Benchmark for C2H3O3PPb (R-3)

Volume
- measured: 13.22 Å³/atom (296 K, diffraction)
- calculated, r2SCAN+rVV10: 12.78 Å³/atom